Calculated properties

formula	symmetry	system	experiment	theory	remark	result
HfS2	Fd-3m	-	-	PET-OMAD-S (machine-learned potential)	-	ΔE_f -1.6 eV atom⁻¹
orthorhombic HfFe5	Cmmm	-	-	TASK	-	magnetic moment 2.0 Bohr magnetons per atom
hexagonal ordered Ti2Ga0.5In0.5	P-6m2	-	-	HLE17	-	theoretical bandgap 0.0 eV
hexagonal Y2ZnGe3	P-6m2	-	-	HSEsol+SOC	-	density of states within about 0.2 eV of the Fermi energy 0.231 states/eV per atom
InSb	Cmcm	+3.6% biaxial strain in the (010) plane	unstrained InSb (F-43m): volume = 34.12 Å³/atom (diffraction)	HSE12s	-	average volume per atom 30 Å^3/atom
SnSi3C2Ge2	Pmm2	-	-	DFT-r2SCAN	without LO-TO splitting	maximum zone-center phonon frequency (no LO-TO splitting) 789 1/cm
MoSeTe	R3m	-1.5% biaxial strain in the (0001) plane	-	DFT-HSE06	-	theoretical E_g^dir 1.976 eV
tetragonal ordered FeAl0.75Ga0.25Ge	I4mm	-	-	SCAN	doubtful: it includes the strain energy of another functional's geometry	mixing enthalpy with respect to P4/nmm FeAlGe and P4/nmm FeGaGe 0.141 meV/atom
Tl2Se3	C2/c	-	-	GAM	-	density of states within about 0.2 eV of the Fermi energy 0.449 states/eV per atom
tetragonal BaSc2La	P4/mmm	-	-	DFT (LDA)	doubtful: it includes the strain energy of another functional's geometry	ΔE_f 0.2 eV atom⁻¹
trigonal MgBeSbH	P3m1	-	-	PET-OMAD-S (machine-learned potential)	-	lowest q = 0 optical phonon frequency ν_opt (minus sign if imaginary) 113.3 1/cm
monoclinic ordered Pt4Sn0.5Ge0.5	C2/m	-	-	DFT-PBEsol	-	density of states within about 0.2 eV of the Fermi energy 0.530 states/eV per atom; isotropic shear modulus μ (Hill approximation) 57.01 GPa; aggregate Young's modulus Y (VRH) 156.7 GPa; Poisson's ratio (Voigt–Reuss–Hill average) 0.375; polycrystalline longitudinal sound velocity 4.052 km s⁻¹; v_t (polycrystal) 1.813 km s⁻¹
orthorhombic ordered MgZn0.5Cd0.5SnO4	Imm2	-	-	SevenNet-l3i5 (machine-learned potential)	without LO-TO splitting	maximum zone-center phonon frequency (no LO-TO splitting) 646 1/cm
rhombohedral ordered Si1.5Ge1.5N4	R-3m	-	-	DFT-PBEsol	-	B_0 268 GPa
orthorhombic NbWGe2Si2	Cmmm	-	-	LAK	-	density of states within about 0.2 eV of the Fermi energy 0.248 states/eV per atom
Ru2IrCuAl2	F222	-	-	SCAN+rVV10	-	theoretical bandgap 0.0 eV
K5CuO2Te	P4/mmm	-	-	DFT-HSE06	-	theoretical E_g^dir 2.595 eV
tetragonal Lu2NbPO8	P-42m	-	-	DFT (LDA)	-	conduction-band effective mass 2.14 m_e
hcp Ru	P6_3/mmc	-	bulk modulus = 320.8 GPa (300 K)	DFT-PBEsol	-	B_0 351 GPa
Y2VPt3	R-3m	-	-	DFT-PBEsol	-	single-crystal elastic constant C13 108.0 GPa; single-crystal elastic constant C33 282.7 GPa; single-crystal elastic constant C44 50.27 GPa; maximum local spin moment 0.531 μB; Poisson's ratio (Voigt–Reuss–Hill average) 0.308; polycrystalline longitudinal sound velocity 4.557 km s⁻¹
orthorhombic K2PtSe2	Cmc2_1	-	-	DFT-r2SCAN	-	lowest q = 0 optical phonon frequency ν_opt (minus sign if imaginary) 17.03 1/cm; ε_∞ (isotropic average) 5.354; orientationally averaged refractive index in the long-wavelength limit 2.314
rhombohedral MgBeZn2S4	R3m	-	-	DFT-HSE06	-	lowest q = 0 optical phonon frequency ν_opt (minus sign if imaginary) 58.86 1/cm
rhombohedral ordered Cd0.25Zn0.75S0.5Se0.5	R3m	-	-	r2SCAN+rVV10	-	ΔE_f -0.8 eV atom⁻¹
Hg6S5Se	P31m	-	-	DFT-PBEsol	-	ΔE_f -0.2 eV atom⁻¹